Simulation summary

compound & space group & system & theory & calculated minimum direct band gap [eV] & experimental value \\
\hline
rhombohedral Sc$_{4}$GaN$_{5}$ & R3m & - & optB86b-vdW & 2.379 & - \\
2H-copper gallium oxide & - & - & mBJ & 2.557 & CuGaO2 (Pna21): band gap 1.47 eV (powder, diffuse reflectance absorption edge) \\
GaTe & - & sheet & PBE & 2.039 & - \\
orthorhombic Zr$_{2}$PbSnO$_{6}$ & Pmm2 & uniaxial strain ε = +1.5% along [010] & LDA & 1.786 & - \\
wurtzite aluminum nitride & P6$_{3}$mc & - & B3LYP & 5.981 & band gap 6.2 eV (wurtzite, 298 K) \\
WMo3SeTe7 & P3m1 & +1.5% uniaxial strain along [11-20] & rev-vdW-DF2 & 0.598 & - \\
orthorhombic Zr$_{3}$HfS$_{8}$ & Amm2 & - & HSE06@PBE & 2.023 & - \\
cubic sodium chloride (NaCl) & Fm$\bar{3}$m & lattice fixed to that of NaBr & GW (G0W0@PBE) & 7.451 & unstrained NaCl (NaCl type, Fm-3m): band gap 8.5 eV \\